Computed values

Formula & Symmetry & Case & measured & Method & Result \\
\hline
CrBaSb & P4/nmm & - & - & r2SCAN+rVV10 & highest magnetic moment on any atom 3.97 Bohr magnetons; saturation magnetisation μ_0M_s 0.00 T; modulus of the electron spin polarization P(E$_F$) 0.0 %; E(lowest non-FM order) − E(FM) -263 meV per magnetic atom \\
CrNa$_4$SeBr$_3$ & P4/nmm & - & - & DFT-r2SCAN & formation energy from the elements -1.44 eV atom⁻¹ \\
NaSi$_2$As$_2$ & C2/m & - & - & DFT-r2SCAN & mass per unit volume 3.33 g/cc; energy of cohesion 3.53 eV atom⁻¹ \\
ε-TaN & P-62m & - & bulk modulus = 288 GPa (powder, synchrotron X-ray diffraction in a diamond anvil cell) & DFT-r2SCAN & K$_0$ 327 GPa \\
Cu$_3$Pt$_2$Pd$_4$Mg$_3$ & P-4m2 & - & - & DFT-r2SCAN & volume 14.2 Å³/atom \\
IrAlSi & P21/m & - & - & DFT-r2SCAN & volume 16.9 Å³/atom \\
AuPd$_5$Eu$_2$H & Pmmm & - & - & DFT-PBEsol & Hubbard-I f-to-conduction-band excitation energy 7.0 eV \\
Co4NiPt & C2 & - & - & DFT-r2SCAN & mass per unit volume 11.67 g/cc; energy of cohesion 4.90 eV atom⁻¹; density of states at the Fermi level 0.931 per eV per atom \\
Cr$_2$LiNaF$_6$ & Pc & - & - & DFT-r2SCAN & formation energy from the elements -2.81 eV atom⁻¹ \\
CuPtO2 & I4122 & - & - & DFT-r2SCAN & magnetization M 0.00 μB/atom \\
Mo$_6$TlSe$_8$ & R-3 & - & - & a Pourbaix diagram (r2SCAN, with tabulated energies of ions and oxides) & atomic fraction lost to dissolution or gas evolution at pH 0 and 0 V (excluding O and H) 20 %; volume of O-bearing solid corrosion products normalized to the volume of material consumed (pH 0, 0 V) 0.0; aqueous decomposition free energy ΔG$_{pbx}$ at 0 V and pH 0 0.26 eV atom⁻¹ \\
SnCsI$_3$ & Cmcm & - & - & DFT-HSE06 & calculated VBM–CBM gap 2.11 eV \\
GdTiMoN4 & Cmc21 & - & - & DFT-r2SCAN & mass per unit volume 7.51 g/cc; energy relative to competing phases 51 meV per atom; energy of cohesion 6.06 eV atom⁻¹; density of states at the Fermi level 0.13 per eV per atom \\
rhombohedral FeBiO$_3$ & R3c & - & - & r2SCAN linear response, mean field & T_N^MFA (linear response) 902 K \\
TlAsTeO$_6$ & P-31c & - & - & DFT-r2SCAN & mass per unit volume 5.99 g/cc; energy relative to competing phases -13 meV per atom; energy of cohesion 3.84 eV atom⁻¹ \\
infinite-layer CuCaO$_2$ & - & - & - & r2SCAN+rVV10 & mass per unit volume 4.90 g/cc; energy of cohesion 5.07 eV atom⁻¹ \\
Co$_2$W$_2$SiP & Cmcm & - & - & DFT-r2SCAN & G-modulus 155 GPa; modulus of elasticity in tension 397 GPa \\
Mn$_2$LiKP$_2$ & P4/nmm & transition: Néel & - & r2SCAN linear response, mean field & T_N^MFA (linear response) 1212 K \\
MgTm$_2$S$_4$ & Fd-3m & - & - & DFT-PBE & mass per unit volume 4.82 g/cc; energy relative to competing phases -6 meV per atom \\
Lu$_2$CaO$_4$ & Fd-3m & - & - & a fit to the RPA's screening (on r2SCAN's bands) & range-separation parameter 1.40 Å⁻¹ \\
CrSr$_2$O$_3$ & Imm2 & - & - & r2SCAN+U & magnetization M 0.00 μB/atom \\
PdNiF$_4$ & I4$_1$md & - & - & r2SCAN+U fit to orders & Weiss constant from a fit to ordered spin states -214 K; magnon velocity v$_m$ by energy-mapping analysis 14.6 km s⁻¹; Néel temperature in the mean-field approximation from a fit to the energies of magnetic configurations 167 K \\
AuFe$_2$CsO$_5$ & Cmme & - & - & r2SCAN+U & magnetization M 0.00 μB/atom \\
Fe$_3$O$_4$ & Imma & element: Fe & - & PBEsol+U+V (U and V by linear response) & highest PBEsol+U+V on-site magnetic moment 3.92 Bohr magnetons \\
Heusler Co2HfSn & Fm-3m & transition: Curie & Curie-Weiss temperature = 420 K (L2_1) & r2SCAN linear response & MFA Curie temperature from linear-response J$_{ij}$ 840 K; θ$_{CW}$ (linear response) 840 K; spin-wave bandwidth (linear response) 1007 meV; spin-wave stiffness D from linear response 790 meV Å² \\
Ac$_2$SeF$_4$ & R3m & - & - & r2SCANh & magnetization M 0.00 μB/atom \\
NO & P2$_1$/m & - & - & r2SCAN+D4 & highest magnetic moment on any atom 0.18 Bohr magnetons; saturation magnetisation μ_0M_s 0.00 T; E(lowest non-FM order) − E(FM) -7 meV per magnetic atom \\
BiAgTe$_2$ & Fd-3m & - & - & PBEsol, harmonic & minimum PBEsol ω$_{opt}$ at Γ (< 0 if imaginary) 24 cm-1; GGA-PBEsol frequency of the top Gamma-point phonon excluding the LO shift 121 cm-1; PBEsol-calculated frequency of the lowest-lying cell-doubling phonon (negative for an unstable mode) 24 cm-1; PBEsol frequency of the most unstable phonon mode (negative, or 0 if no mode is unstable) 0 cm-1; PBEsol highest phonon frequency ω$_{max}$ 129 cm-1; centroid of the PBEsol phonon density of states 77 cm-1 \\
Be2SiO4 & Pnnm & - & Be2SiO4 (R-3): volume = 8.82 Å³/atom (diffraction) & DFT-r2SCAN & volume 7.3 Å³/atom \\
BiMgLi$_2$ & F-43m & - & - & DFT-r2SCAN & volume 22.2 Å³/atom \\
Lu3TaO7 & C2221 & - & - & DFT-r2SCAN & calculated smallest valence-to-conduction band separation at the same k-point 3.95 eV \\
Au$_2$LiCsS$_2$ & Cmme & - & - & DFT-PBEsol & mass per unit volume 6.68 g/cc \\